With optB88-vdW, we obtain for Al4Se3S (space group P3m1) a theoretical E_gap of 1.3 eV.

Calculations on ZrSiC2 (space group P3m1) with DFT (PBE) yield a theoretical E_gap of 0.6 eV.

With vdW-DF, we obtain for orthorhombic S3SeSn2 (space group No. 44) (+2.4% uniaxial strain along [100], other dimensions held) a theoretical E_gap of 0.9 eV.

Calculations on SiGe (space group P-6m2) with GW (G0W0@PBEsol) yield a theoretical E_gap of 0.6 eV. Measurements on Si0.5Ge0.5 (alloy, amorphous) find an optical gap of 1.45 eV (film, hydrogenated a-Si,Ge:H, about 50 at.% Ge, glow discharge, Tauc plot).

With DFT (PBEsol), we obtain for hexagonal Mn2PbSb (space group No. 187) (+1% biaxial strain in the (0001) plane) a theoretical E_gap of 0.0 eV.

With PBE+D4, we obtain for In6PAs5 (space group Pm) a theoretical E_gap of 0.0 eV.

Calculations on tetragonal AsIn2P (space group No. 115) with GW (G0W0@PBE) yield a theoretical E_gap of 0.6 eV.

Calculations on rhombohedral AlH3 (space group No. 167) (-1% uniaxial strain along [0001]) with HSE06@PBE yield a theoretical E_gap of 3.3 eV. In the lab, unstrained AlH3 (R-3c) shows an optical gap of 3.72 eV (powder, UV-vis diffuse reflectance absorption edge).